Compound	Space group	Case	Functional	Remark	Highest-frequency Γ mode without LO–TO splitting [cm^-1]	experimental value
InAlS2	C2/c	on the lattice of InAlSe2	GGA-PBEsol	without LO-TO splitting	462	-
Al2B3As3Sb2	Imm2	at 16 GPa	MACE-MPA-0 (machine-learned potential)	doubtful: it relaxed to a cell whose proportions differ from the given one's by over 8%; without LO-TO splitting	606	-
Mo3Au2	I4/mmm	-	HSE	without LO-TO splitting	284	-
ordered AgGaS1.5Te0.5	#5	(001)-plane biaxial strain: -1.5%	r²SCAN	without LO-TO splitting	351	-
NbTi	#227	-	HSE	without LO-TO splitting	218	-
AgLiTe	Pnma	on the lattice of NaLiTe	GGA-PBEsol	without LO-TO splitting	318	-
ordered SnSe0.5S1.5	#166	(0001)-plane biaxial strain: -2.4%	r²SCAN	without LO-TO splitting	319	-
Bi4Cl4OSSe2	#8	under uniaxial strain of +4.5% in the [001] direction	r²SCAN+D3(BJ)	without LO-TO splitting	484	-
GaY3Zn2	#123	-	r²SCAN	without LO-TO splitting	161	-
NiTi2	#139	(001)-plane biaxial strain: -1.2%	r²SCAN	without LO-TO splitting	327	-
Ag2GeS3TeZn	#8	at the lattice parameters of Ag2ZnSnS3Te	GGA-PBEsol	without LO-TO splitting	323	-
AgCu3In2	#156	-	PET-OMat-S (machine-learned potential)	without LO-TO splitting	208	-
3R-MoS2	R3m	-	vdW-DF-cx	without LO-TO splitting	464	MoS2 (P63/mmc): highest zone-centre phonon = 470 cm⁻¹ (300 K, infrared reflectivity)
CaCl6GeNa2	#146	P = 2 GPa	r²SCAN	without LO-TO splitting	255	-
NbAu	P21/m	-	PET-OMAD-S (machine-learned potential)	without LO-TO splitting	225	-
Sn2Hg2STe2Se	Pm	-	r²SCAN+rVV10	without LO-TO splitting	208	-